Calculated properties

LaAuZn$_{2}$Ge in No. 107 was studied in vdW-DF-C09, where its average volume per atom equals 20 Å³/atom.
Within DFT-r2SCAN, TiAlO3 in R-3 (+0.5% biaxial strain in the (0001) plane) is found to have a computed band gap of 0.0 eV.
Within HISS, sodium ozonide (NaO$_{3}$) in No. 4 (20 GPa) is found to have a computed band gap of 0.0 eV.
Within DFT-r2SCAN, Ti$_{2}$CuAl$_{3}$ in No. 166 is found to have a lattice parameter a of 5.152 Å, a c-axis length of 11.84 Å, a D$_{calc}$ of 4.395 g/cm³, a mean nearest-neighbour distance of 2.604 Å and a mean nearest-neighbour (NN) distance of titanium for a coordination number of 16 of 2.993 Å.
Within PET-OMAD-S (machine-learned potential), Ga$_{6}$AlP$_{3}$As$_{4}$ in No. 160 (remark: without LO-TO splitting) is found to have a highest optical phonon frequency at Γ of 371 cm^-1.
Cd2Be3S3Se2 in Imm2 was studied in DFT-r2SCAN, where its electron effective mass m* equals 0.23 mₑ.
Ba2AuAs in Fm-3m was studied in DFT-r2SCAN, where its min. optical phonon freq. at Γ (imag. as negative) equals 56.80 cm^-1, its lattice thermal conductivity at 300 K, averaged over x, y and z equals 1.025 W/mK and its lattice thermal conductivity (κ$_{xx}$ + κ$_{yy}$ + κ$_{zz}$)/3 at 300 K with one isotope per element equals 1.026 W/mK.
MgZnSSe in No. 186 was studied in PET-OMat-S (machine-learned potential), where its lattice thermal conductivity at 300 K, averaged over x, y and z equals 11.62 W/mK, its lattice thermal conductivity perpendicular to the c axis at 300 K equals 13.45 W/mK, its c-axis κ$_{lat}$ at 300 K equals 7.959 W/mK and its lattice thermal conductivity (κ$_{xx}$ + κ$_{yy}$ + κ$_{zz}$)/3 at 300 K with one isotope per element equals 12.12 W/mK.
Within TM, TiCoAl$_{2}$ in No. 123 is found to have an electronic density of states near the Fermi level (within about 0.2 eV) of 0.734 states/eV per atom and an average v$_{F}$ of 3.137 10⁵ m/s.
In$_{4}$GaAs$_{3}$Sb$_{2}$ in No. 160 was studied in DFT-PBEsol (remark: without LO-TO splitting), where its highest optical phonon frequency at Γ equals 217 cm^-1.
TiTa2NbC2 in Pm was studied in MACE-MPA-0 (machine-learned potential) (remark: doubtful: the cell is unstable against strain in DFT), where its bulk modulus equals 226 GPa.
Within DFT-PBEsol, Ir$_{3}$Cu in No. 47 is found to have a computed band gap of 0.0 eV.
Within rVV10, GaBrCl$_{2}$ in No. 1 (in the InBrCl$_{2}$ lattice) (remark: without LO-TO splitting) is found to have a highest optical phonon frequency at Γ of 267 cm^-1.
Within HISS, Nb$_{2}$V$_{3}$Al in No. 166 is found to have an electronic density of states near the Fermi level (within about 0.4 eV) of 0.766 states/eV per atom.
Within SevenNet-l3i5 (machine-learned potential), WZrTi$_{2}$N$_{4}$ in No. 25 is found to have a min. optical phonon freq. at Γ (imag. as negative) of 20.65 cm^-1.
Within DFT-r2SCAN, CaMg$_{2}$Al$_{2}$Se$_{6}$ in No. 1 is found to have a heat of formation of -1.3 eV atom⁻¹.
KHg2InSe4 in I222 was studied in vdW-DF3-opt2, where its heat of formation equals -0.5 eV atom⁻¹.
Ti2PtNiGe2 in R3m (+1% uniaxial strain along [0001]) was studied in DFT-HSE06, where its computed band gap equals 1.1 eV.
Pt$_{3}$STe$_{4}$Se in No. 146 was studied in SCAN+rVV10, where its electronic density of states near the Fermi level (within about 0.4 eV) equals 0.313 states/eV per atom and its excess enthalpy over a mechanical mixture of R3 Pt$_{3}$SSe$_{5}$ and R3 Pt$_{3}$STe$_{5}$ equals 11.76 meV/atom.
Within DFT-HSE06, SrPt$_{3}$Tl$_{2}$ in No. 191 is found to have an average volume per atom of 22 Å³/atom.
Cu$_{2}$HgPbS$_{4}$ in No. 121 was studied in PET-OMat-S (machine-learned potential), where its average volume per atom equals 23 Å³/atom.
K$_{2}$MgSnTe$_{4}$ in No. 121 was studied in DFT-PBEsol, where its min. optical phonon freq. at Γ (imag. as negative) equals 46.98 cm^-1.
Within DFT-HSE06, RbLi2Sb in Fm-3m is found to have a computed band gap of 1.7 eV.
W$_{2}$MnS$_{4}$Se$_{2}$ in No. 156 was studied in rVV10 (remark: not the ground state), where its average volume per atom equals 19 Å³/atom.
KLi2As in R-3m was studied in DFT-PBEsol, where its second-order elastic constant C$_{13}$ equals 0.69 GPa, its second-order elastic constant C$_{33}$ equals 30.60 GPa, its second-order elastic constant C$_{44}$ equals 6.48 GPa and its Hill-averaged Poisson ratio equals 0.198.
MgZnGe2P4 in I-4 was studied in AM05, where its computed band gap equals 1.2 eV.
ScRh$_{2}$NiB in No. 123 was studied in DFT (LDA), where its heat of formation equals -0.7 eV atom⁻¹.
Within DFT-PBEsol, α-silver aluminum oxide is found to have a computed min. direct gap of 2.808 eV.
Within DFT (LDA), KSrCO$_{3}$F in No. 187 ((0001) plane strained biaxially by -1%) is found to have an elastic strain energy of 1.556 meV/atom and a mean biaxial stress (tension positive) of -1.733 GPa.
Within DFT-r2SCAN, YPd in No. 63 is found to have an average volume per atom of 22 Å³/atom.
Experiment gives Mg3N2 (Ia-3) a band gap of 2.8 eV. Mg3N2 in P-3m1 was studied in revTPSS, where its computed band gap equals 1.6 eV.
SnPtS2Se2 in C2 was studied in PET-OMAD-S (machine-learned potential), where its average volume per atom equals 23 Å³/atom.